DFT (LDA) gives GeSi11 in Cm (under biaxial strain of -0.8% in the (001) plane) a volume per atom of 19.5 Å3/atom.
DFT-PBEsol gives In4Te2SeS in Fmm2 (+2% biaxial strain in the (010) plane) a volume per atom of 28.9 Å3/atom.
PET-MAD-S 1.6 (machine-learned potential) gives zirconium nitride in Fm-3m (with the lattice vectors of InN) (remark: without LO-TO splitting) an ω_max(Γ) of 445 cm^-1.
DFT-PBE gives NaBaIn3P4 in P-43m (remark: without LO-TO splitting) an ω_max(Γ) of 347 cm^-1.
DFT-PBE predicts that ordered Mg0.5Cd0.25Zn0.25Te in Pm has a crystal density of 4.546 g/cc, an average nearest-neighbor distance of 2.756 angstrom, a cell parameter a of 7.476 angstrom, a unit-cell parameter b of 4.552 angstrom, a c of 7.908 angstrom and a β (conventional cell) of 90.06 deg.
DFT-PBEsol gives CdZnSnGeO6 in R3 a ΔEf of -1.57 eV/atom.
DFT-PBEsol gives MgZn4O5 in Cm a volume per atom of 11.8 Å3/atom.
PBE+U predicts that Gd4NiGa6Si6 in Im-3m has a cell parameter a of 8.536 angstrom.
DFT (LDA) predicts that LuLaRu6Si4 in P6/mmm (at p = 3 GPa) has a density of states N(E) averaged over approximately EF ± 0.4 eV of 0.798 states/eV per atom.
DFT-r2SCAN gives NbSi6C7 in R3m a calculated bandgap energy of 0.00 eV.
DFT-PBEsol gives CoNi4Pd5 in P-6m2 (remark: doubtful) a c of 20.91 angstrom.
DFT-PBEsol gives EuZnSi in Immm (under biaxial strain of +1.6% in the (100) plane) a longest Eu–X distance (X = first-shell neighbor) of 3.230 angstrom.
PET-MAD-S 1.6 (machine-learned potential) predicts that ordered Hg0.75Zn0.25Se0.25Te0.75 in R3m has a ΔEf of -0.32 eV/atom.
TPSS predicts that La2CoTiO6 in P4/mmm has a density of states N(E) averaged over approximately EF ± 0.2 eV of 0.113 states/eV per atom, a DOS spin polarization near EF of 55.85 % and a highest spin moment of any atom of 0.790 μB. In the lab, La2CoTiO6 (P21/c) shows an ordered moment of 2.88 μB (for Co, 1.5 K, neutron powder diffraction).
DFT (LDA) predicts that BaMnIrAs2 in I-4m2 (remark: doubtful: it relaxed to a cell whose proportions differ from the given one's by over 8%) has a density of states N(E) averaged over approximately EF ± 0.2 eV of 0.762 states/eV per atom, a DOS spin polarization near EF of -33.11 % and a highest spin moment of any atom of 0.708 μB.
DFT-HSE06 predicts that ScInO3 in R3c has a calculated bandgap energy of 4.42 eV.